Computed values

## InN (indium nitride), (11-20) facet, 10.7 Å slab
PBEsol+D3 results
ionization potential: 5.3 eV

## SiO<sub>2</sub> (silica), (0001) film, thickness: approx. 7 Å
DFT (PBEsol) results
ionization potential: 8.5 eV

## GeSiCSn (space group P3m1, #156), (11-20) facet, 7.4 Å slab
PBE+D3 results
ionization potential: 4.5 eV

## strontium cadmium phosphide SrCd<sub>2</sub>P<sub>2</sub> (space group P-3m1, #164), (0001) facet, 14.6 Å slab
WC results
ionization potential: 4.3 eV

## WSeTe, sheet, biaxially strained in-plane by +1.2%
DFT (PBEsol) results
remark: doubtful
ionization potential: 5.4 eV

## Ge<sub>4</sub>Si<sub>3</sub>C (space group P3m1, #156), (11-20) facet, 3.7 Å slab
DFT (PBEsol) results
ionization potential: 4.8 eV

## Al<sub>2</sub>AsSb (space group P-4m2, #115), (100) facet, 14.8 Å slab
HSEsol results
ionization potential: 5.4 eV

## Bi<sub>4</sub>S<sub>3</sub>Te<sub>3</sub> (space group Cm, #8), sheet, 1-layer
PBE+D3(BJ) results
remark: doubtful
ionization potential: 5.3 eV

## CdSnP<sub>2</sub> (cadmium tin phosphide) (space group P3m1, #156), (11-20) facet, 6.2 Å slab
WC results
ionization potential: 5.2 eV

## Ge<sub>4</sub>Si (space group C2/m, #12), (100) facet, 17.4-Å-thick slab passivated with hydrogen
WC results
ionization potential: 4.3 eV

## GaTe (gallium telluride), S<sub>Te</sub> in a sheet, 1/18 substitution
HSE06 hybrid DFT results
remark: doubtful
ionization potential: 5.7 eV

## Al<sub>4</sub>P<sub>2</sub>AsSb (space group Cm, #8), (010) facet, 10.1 Å slab
r²SCAN+rVV10 results
ionization potential: 5.5 eV

## As (arsenic), Te<sub>As</sub> in a sheet, 1/32 substitution
MS2 results
remark: doubtful
ionization potential: 4.2 eV

## Si<sub>2</sub>GeSn (space group R3m, #160), (11-20) facet, 10.2-Å-thick slab passivated with hydrogen
DFT (PBE) results
ionization potential: 4.5 eV

## vacancy-ordered double perovskite cesium hexachlorostannate, (111) facet, 6.0 Å slab
DFT (PBEsol) results
ionization potential: 6.8 eV

## α-tin monosulfide (space group Pnma, #62), (010) facet, 8.0 Å slab
optB88-vdW results
ionization potential: 5.1 eV
experiment: SnS (Pnma): ionisation energy = 4.71 eV (single crystal, 300 K, XPS)

## MgGeN<sub>2</sub> (magnesium germanium nitride) (space group P3m1, #156), (11-20) facet, 4.8 Å slab
RPBE results
ionization potential: 4.9 eV

## GaP (gallium phosphide), (110) facet, 5.8 Å slab
PBE+D3(BJ) results
ionization potential: 5.4 eV
experiment: ionisation energy = 6.01 eV ((110) face)

## HfSnSe4, sheet
LAK results
ionization potential: 6.2 eV

## zincblende cadmium selenide, (110) facet, 6.6 Å slab
HSE06 hybrid DFT results
ionization potential: 6.2 eV
experiment: CdSe (wurtzite, P63mc): ionisation energy = 6.62 eV ((110) face, photothreshold)

## HgZn4Se3Te2 (space group R3m), (11-20) surface, 8.3 Å film
HSE06 hybrid DFT results
ionization potential: 5.8 eV

## Bi<sub>2</sub>Sb<sub>2</sub>Se<sub>3</sub>Te<sub>3</sub> (space group Cm, #8), sheet, 1-layer
HSE06@PBE results
remark: doubtful
ionization potential: 5.8 eV

## indium gallium antimonide InGaSb<sub>2</sub>, (11-20) film, thickness: approx. 9 Å
revTPSS results
ionization potential: 4.8 eV

## MgO (magnesium oxide), (110) facet, 6.0 Å slab
DFT (PBE) results
ionization potential: 4.7 eV
experiment: MgO (Fm-3m): ionisation energy = 6.7 eV (MIES)

## SnSSe (space group P6<sub>3</sub>mc, #186), sheet, 1-layer
optB86b-vdW results
remark: doubtful
ionization potential: 6.4 eV

## tiemannite (mercury selenide), (110) facet, 6.6 Å slab
HSE06 hybrid DFT results
ionization potential: 5.9 eV
experiment: HgSe (F-43m): ionisation energy = 5.8 eV (photoelectric threshold)

## corundum-type indium oxide (space group R-3c, #167), (0001) facet, 4.8 Å slab
DFT (PBE) results
ionization potential: 5.5 eV
experiment: In2O3 (Ia-3): ionisation energy = 8.15 eV

## Al<sub>4</sub>P<sub>3</sub>As (space group Cm, #8), (010) facet, 7.8 Å slab
rev-vdW-DF2 results
ionization potential: 5.8 eV

## tungsten molybdenum telluride WMoTe<sub>4</sub> (space group C2/m, #12), sheet, 1-layer
HSE06@PBE results
ionization potential: 4.9 eV

## InAs (indium arsenide), (110) film, thickness ≈ 9 Å, Sb substituted for the outermost As
HSE06@PBE results
remark: doubtful: the k-mesh, or the interpolation on it, may be too coarse
ionization potential: 4.8 eV

## SiGe (space group Pmma), (100) surface, 7.9 Å film, hydrogen-capped
DFT (PBE) results
ionization potential: 4.6 eV

## alpha-germanium selenide, sheet, 2-layer slab
r2SCAN meta-GGA results
ionization potential: 4.7 eV
experiment: GeSe (orthorhombic layered, Pnma): ionisation energy = 5.48 eV (XPS)